| crystal | symmetry | system | method | remark | result | lab value |
|---|---|---|---|---|---|---|
| hcp Hf | P6_3/mmc, no. 194 | - | DFT (PBEsol) | - | electrical resistivity at 300 K 29.7 μΩ cm | resistivity 35.1 μΩ cm (hcp, 298 K) |
| Cs4ClF3 | Pm-3m | - | DFT (r2SCAN) | doubtful: it includes the strain energy of another functional's geometry | ΔH_mix relative to CsF (Fm-3m) and CsCl (Fm-3m) 94.88 meV per atom | - |
| ScAl2N3 | P3m1, no. 156 | +2% uniaxial strain along [0001] | DFT (PBE) | - | conduction-band effective mass 1.25 m_0 | - |
| Mg3PbS4 | Pm-3m, no. 221 | - | DFT (PBE) | doubtful: it includes the strain energy of another functional's geometry | ΔH_mix relative to PbS (Fm-3m) and MgS (Fm-3m) 158.8 meV per atom | - |
| marcasite-type RuP2 | - | - | DFT (r2SCAN) | - | conduction-band effective mass 0.69 m_0 | - |
| Na | Im-3m, no. 229 | - | DFT (PBEsol) | - | electronic DOS in a window of about ±0.2 eV centered on the Fermi energy 0.460 states/eV per atom; mean Fermi speed 10.64 10⁵ m/s; orientationally averaged unscreened plasma frequency 6.024 eV; orientationally averaged ρλ figure of merit 14.01 10⁻¹⁶ Ω m² | plasma energy 5.91 eV (from optical plasma edge, core polarisation neglected) |
| hexagonal Na3P | P6_3/mmc, no. 194 | +1% biaxial strain in the (0001) plane | DFT (PBEsol) | - | theoretical minimum direct band gap 0.420 eV | - |
| AlGaN2 | R-3m, no. 166 | - | DFT (PBEsol) | without LO-TO splitting | highest optical phonon frequency at Γ 683 cm^-1 | - |
| AuAg2In | P-3m1, no. 164 | - | DFT (PBE) | - | electronic DOS in a window of about ±0.2 eV centered on the Fermi energy 0.306 states/eV per atom; mean Fermi speed 10.51 10⁵ m/s | - |
| ZnTe | F-43m, no. 216 | +1.6% biaxial strain in the (001) plane, other dimensions held | SevenNet-l3i5 (machine-learned potential) | without LO-TO splitting | highest optical phonon frequency at Γ 159 cm^-1 | unstrained ZnTe (zinc blende, F-43m): highest zone-centre phonon 177 cm⁻¹ (single crystal, 300 K, off-resonance Raman) |
| LaAg | Pm-3m, no. 221 | - | DFT (PBE) | - | volume 28.1 Å3/atom | volume 26.58 Å³/atom (diffraction) |
| AlB2-type MgB2 | - | - | DFT (PBEsol) | - | a-axis length 3.062 Å; c 3.504 Å; mass per unit volume 2.681 g cm⁻³; nearest-neighbor distance averaged over all atoms 2.008 Å; average bond length from Mg to its 12 closest atoms 2.489 Å | a = 3.086, c = 3.524 Å (hexagonal), density 2.57 g/cm³ (hexagonal, 298 K) |
| B2 TaMo | - | on the lattice of WMo | DFT (PBE) | - | electronic DOS in a window of about ±0.2 eV centered on the Fermi energy 0.551 states/eV per atom; mean Fermi speed 8.458 10⁵ m/s; VRH shear modulus G 98.89 GPa; VRH-averaged elastic modulus E 265.8 GPa; c11 457.9 GPa; c12 197.2 GPa | - |
| antifluorite Na2S | Fm-3m | -3% biaxial strain in the (110) plane | MACE-MPA-0 (machine-learned potential) | - | strain energy E_s 9.434 meV per atom; mean in-plane stress (negative in compression) -2.201 GPa | - |
| Ag | Fm-3m | at 6 GPa | WC | doubtful | electronic DOS in a window of about ±0.2 eV centered on the Fermi energy 0.256 states/eV per atom | - |
| Ru2GeSi | P4/mmm | - | DFT (PBE) | - | volume 13.4 Å3/atom | - |